First-principles data

compound	symmetry	method	computed E_g (HISS) [eV]	computed HISS minimum direct gap minus fundamental gap [eV]	measured
As2TeS2	P21/c	HISS	2.28	0.09	-
ilmenite SnZnO3	-	HISS	4.42	0.06	optical gap 3.7 eV (at an unstated temperature, by optical absorption)
Cd2Si3Se6S2	No. 3	HISS	3.47	0.11	-
chalcopyrite BeSiAs2	-	HISS	1.95	0.00	-
zinc-blende GaN	No. 216	HISS	3.86	0.00	band gap 3.3 eV (zincblende, 0 K, direct)
GaSbO4	No. 65	HISS	4.22	0.00	-
Al2CS	No. 122	HISS	2.98	0.00	-